Simulation summary

Within PBEsol, In1 Li1 O1 (space group P4/mmm) (remark: without LO-TO splitting) is found to have a highest Γ-point phonon frequency of 368 1/cm.

Within PET-MAD-S 1.6+D3(BJ) (machine-learned potential), O2 Ti1 (space group P42/nmc) is found to have a V/N of 9.8 Å³ per atom. In experiments on O2 Ti1 (P42/mnm), the volume is 10.40 Å³/atom (diffraction).

Within rSCAN, Al1 Ga1 Li2 O4 (space group C2/m) is found to have an average electron effective mass of 0.49 m0.

Ca2 H1 N1 (space group P-3m1) (-1% strain applied along the [0001] axis) was studied in PBEsol, where its theoretical bandgap equals 1.58 eV.